Bi1 F1 O3 S1 in P21/m, (010) face, slab thickness = 14.2 Å by HSE06 -> calculated minimum vertical band gap 4.284 eV
Ga2 In1 Sb3 in Cmc21, (110) face, slab thickness = 4.3 Å by HSE06 -> calculated minimum vertical band gap 2.138 eV
PtSe in P42/m, (101) surface, 9.6 Å film by HSE06 -> calculated minimum vertical band gap 1.063 eV
alpha-lithia by PBEsol -> calculated minimum vertical band gap 5.344 eV
Mg1 Pb2 S1 Se2 in Imm2, (010) face, slab thickness = 8.8 Å by HISS -> calculated minimum vertical band gap 1.788 eV
Ba2 Br2 Hg1 O2 in C2/m, (010) face, slab thickness = 8.5 Å by HSE06 -> calculated minimum vertical band gap 4.507 eV
BaAl2S4 in P4/nbm by PBEsol -> calculated minimum vertical band gap 3.840 eV; vs lab value: BaAl2S4 (cubic, Pa-3): band gap = 4.1 eV
MgZnSi2O6 in C2/c by PBEsol -> calculated minimum vertical band gap 4.206 eV
Al1 As2 Ga4 P3 in R3m by HSE06 -> calculated minimum vertical band gap 2.066 eV
PbTe2 in Pnnm, (001) surface, 9.5 Å film by HISS+SOC -> calculated minimum vertical band gap 0.606 eV
Pb3 S3 Se2 Sn2 in I4mm by HSE06 -> calculated minimum vertical band gap 0.455 eV
As3 Ga5 P1 Sb1 in Cm by PBEsol -> calculated minimum vertical band gap 0.317 eV
InGa4NAs4 in Cm, (010) surface, 5.9 Å film by HISS+SOC -> calculated minimum vertical band gap 1.660 eV
Lu2 O7 Zr2 in C2/m, (110) face, slab thickness = 16.3 Å by r2SCAN -> calculated minimum vertical band gap 3.959 eV
Hf1 Se3 Sn1 in P21/m, two-dimensional structure, 1-layer by r2SCAN -> calculated minimum vertical band gap 0.706 eV
anatase-type TaNO by HSE06 -> calculated minimum vertical band gap 3.069 eV; vs lab value: TaNO (C2/m): smallest direct gap = 2.59 eV (powder, optical)
Cd1 O6 Sn1 W1 in P42nm, (100) face, slab thickness = 4.8 Å by HSE06 -> calculated minimum vertical band gap 4.250 eV
scandium triiodide in R-3, two-dimensional structure, number of layers: 3 by HSE06+D3 -> calculated minimum vertical band gap 3.423 eV
Ga1 Ir1 O6 Sr1 in P312, (11-20) face, slab thickness = 5.1 Å by HSE06 -> calculated minimum vertical band gap 2.041 eV
Mg2CdO3 in Cc by HISS -> calculated minimum vertical band gap 4.109 eV
In5PAs2Sb2 in I-4m2, (100) surface, 4.4 Å film by HSE03 -> calculated minimum vertical band gap 1.326 eV
Mg3ZnO4 in P4/nmm, (100) surface, 6.0 Å film by HSE06 -> calculated minimum vertical band gap 2.760 eV
Br2 Sr2 Te1 in R-3m by HSEsol+SOC -> calculated minimum vertical band gap 3.614 eV
indium sesquioxide in R-3, (11-20) face, slab thickness = 11.1 Å by HSE03 -> calculated minimum vertical band gap 2.166 eV; vs lab value: bulk In2O3 (Ia-3): band gap = 2.7 eV